Simulation summary

## AgCrSe$_{2}$ (#160)
PBE0 results
maximum spin magnetic moment on a single atom: 3.019 μB
observed: ordered moment = 2.7 μB (for Cr, neutron diffraction)

## LiFePO$_{4}$ (#43), ferromagnetic
LAK results
maximum spin magnetic moment on a single atom: 3.676 μB
observed: LiFePO4 (olivine, Pnma): ordered moment = 3.93 μB (single crystal, for Fe, 10 K, single-crystal neutron diffraction)

## CuZnSn$_{2}$O$_{6}$ (#146), at p = 16 GPa
HSE06 hybrid DFT results
maximum spin magnetic moment on a single atom: 0.704 μB

## Bi$_{2}$FeAlO$_{6}$ (#12), at p = 4 GPa
DFT (PBEsol) results
remark: doubtful
maximum spin magnetic moment on a single atom: 2.192 μB

## TiMnS$_{4}$ (#14)
HSE06 hybrid DFT results
maximum spin magnetic moment on a single atom: 3.605 μB

## BaEuSi$_{4}$ (#62)
PBE+U results
maximum spin magnetic moment on a single atom: 6.730 μB

## Rb2CdFeF6 (P4/mmm)
r2SCAN meta-GGA results
maximum spin magnetic moment on a single atom: 3.680 μB

## α-BiFeO$_{3}$, uniaxial strain ε = -3% along [1$\bar{1}$00]
DFT (PBEsol) results
maximum spin magnetic moment on a single atom: 3.591 μB
strain energy E$_{s}$: 4.052 meV/atom
uniaxial stress (tension positive): -3.579 GPa
observed: unstrained BiFeO3 (R3c): ordered moment = 3.75 μB (for Fe)

## CeLaCo2Si2 (P4mm), +0.5% biaxial strain in the (001) plane
DFT (PBEsol) results
maximum spin magnetic moment on a single atom: 0.451 μB
strain energy E$_{s}$: 0.413 meV/atom
half-trace of the in-plane stress tensor (compression negative): 0.676 GPa

## Ag$_{2}$MnSn$_{2}$F$_{14}$ (#12)
PBE+U results
maximum spin magnetic moment on a single atom: 4.530 μB

## IrMn (#123)
LAK results
remark: doubtful
maximum spin magnetic moment on a single atom: 3.245 μB

## CuZr (Pm-3m)
DFT (PBEsol) results
remark: doubtful
maximum spin magnetic moment on a single atom: 0.109 μB

## SrAsFeMnO6 (R3)
PBE+U results
remark: not the ground state
maximum spin magnetic moment on a single atom: 4.269 μB

## Mn$_{2}$CO (#187)
PBEsol+U results
maximum spin magnetic moment on a single atom: 4.206 μB

## YNi$_{9}$Ga$_{4}$ (#140)
DFT (PBE) results
maximum spin magnetic moment on a single atom: 0.000 μB

## TiBr$_{2}$ (#225)
DFT (PBEsol) results
maximum spin magnetic moment on a single atom: 1.621 μB

## Mo₂NiO₇Rb (P2/c, #13)
r2SCAN meta-GGA results
maximum spin magnetic moment on a single atom: 1.680 μB

## Li$_{2}$MnV$_{3}$O$_{8}$ (#159)
r2SCAN meta-GGA results
maximum spin magnetic moment on a single atom: 4.420 μB

## Cu$_{2}$ZnCrO$_{4}$ (#20)
PBE+U results
maximum spin magnetic moment on a single atom: 2.160 μB

## Y$_{3}$Fe$_{6}$NiB$_{2}$ (#194)
DFT (PBE) results
maximum spin magnetic moment on a single atom: 1.820 μB

## Ni (#225), AFM, alternating (001) planes
DFT (PBE) results
maximum spin magnetic moment on a single atom: 0.148 μB
energy with respect to the ferromagnetically initialized state: 55.91 meV per Ni atom
observed: Ni (fcc, Fm-3m): ordered moment = 0.6 μB (for Ni, 0 K, neutron diffraction)

## CsMnMo$_{2}$O$_{8}$ (#2)
PBE+U results
maximum spin magnetic moment on a single atom: 3.830 μB

## V2S5 (Cmmm), at 0.5 GPa
DFT-LDA results
maximum spin magnetic moment on a single atom: 0.073 μB

## ReMn$_{2}$O$_{6}$ (#136)
r2SCAN meta-GGA results
maximum spin magnetic moment on a single atom: 4.000 μB

## NaCrSe$_{2}$ (#166), (0001)-plane biaxial strain: +1%
PBE+U results
maximum spin magnetic moment on a single atom: 3.337 μB
observed: unstrained NaCrSe2 (R-3m): ordered moment = 2.36 μB (for Cr, powder neutron diffraction)

## Mn2AsPO8 (Pc)
r2SCAN meta-GGA results
maximum spin magnetic moment on a single atom: 3.770 μB

## MgNiO$_{2}$ (#12), +1.5% biaxial strain in (001), no Poisson relaxation
DFT (PBE) results
remark: doubtful
maximum spin magnetic moment on a single atom: 1.457 μB
strain energy E$_{s}$: 5.086 meV/atom
half-trace of the in-plane stress tensor (compression negative): 5.567 GPa

## VMoO$_{5}$, atomically thin sheet, +2% in-plane uniaxial strain perpendicular to the shortest lattice vector, other dimensions fixed
DFT (PBEsol) results
remark: doubtful
maximum spin magnetic moment on a single atom: 0.349 μB

## ordered MnS$_{0.5}$Se$_{0.5}$ (#187), uniaxial strain ε = -2% along [1$\bar{1}$00]
LAK results
maximum spin magnetic moment on a single atom: 4.110 μB

## layered perovskite K$_{2}$NiF$_{4}$
r2SCAN meta-GGA results
maximum spin magnetic moment on a single atom: 1.736 μB
observed: ordered moment = 2 μB (K2NiF4 type, for Ni)

## cubic SrMnO$_{3}$, with the lattice vectors of SrVO$_{3}$
BLYP results
maximum spin magnetic moment on a single atom: 2.481 μB
observed: unstrained SrMnO3 (Pm-3m): ordered moment = 2.6 μB (for Mn, 77 K, neutron diffraction)

## spinel MnCr$_{2}$S$_{4}$ (#227)
r2SCAN meta-GGA results
remark: not the ground state
maximum spin magnetic moment on a single atom: 4.328 μB
observed: ordered moment = 4.7 μB (powder, for Mn, 4.2 K, neutron diffraction)